First-principles data

Within HSE06, TlInI2 in R-3m, no. 166 is found to have a calculated band gap of 2.0 eV. Within r2SCAN+rVV10, ordered NpBr0.5Cl3.5 in P1, no. 1 is found to have a calculated band gap of 1.1 eV. LiPt2Se3 in P-3m1 was studied in HSE06, where its calculated band gap equals 1.2 eV. B1 NaCl was studied in r2SCAN0, where its calculated band gap equals 7.8 eV. When it is measured, the band gap is 8.5 eV (NaCl structure, approximate value). Within HSE06, AcMoBO6 in P21, no. 4 is found to have a calculated band gap of 5.3 eV. NiO(OH) in Pmn21 was studied in HSE06, where its calculated band gap equals 0.3 eV. In experiments on NiO(OH) (phase not stated), the optical gap is 1.75 eV (approximate, n-type, charged electrode material, optical absorption). RbAlGe2O6 in Cmcm, no. 63 was studied in r2SCAN+rVV10, where its calculated band gap equals 4.7 eV. Y(BH4)Br2 in Imm2, no. 44 was studied in DD-r2SCANH with spin-orbit coupling, where its calculated band gap equals 5.8 eV. Within HSE06, BaAs2O6 in P-31m, no. 162 is found to have a calculated band gap of 5.5 eV. Rb2AlS2I in Cmmm, no. 65 was studied in HSEsol, where its calculated band gap equals 4.1 eV. Within HSE06, AgBiSCl2 in Cmcm, no. 63 is found to have a calculated band gap of 2.0 eV. scheelite CaWO4 was studied in r2SCANh, where its calculated band gap equals 5.5 eV. CsCdBr3 in P63/mmc was studied in an optimally tuned hybrid with spin-orbit coupling, where its calculated band gap equals 5.5 eV. As measured, it has an optical gap of 4.1 eV (experimental value quoted from earlier work). Within HSE06, orthorhombic AgTaO3 in Cmcm, no. 63 is found to have a calculated band gap of 3.4 eV. CaMg3GeN4 in Cm, no. 8 was studied in HSE06, where its calculated band gap equals 2.3 eV. SrCeN2 in Pmmm was studied in DD-r2SCANH with spin-orbit coupling, where its calculated band gap equals 0.9 eV.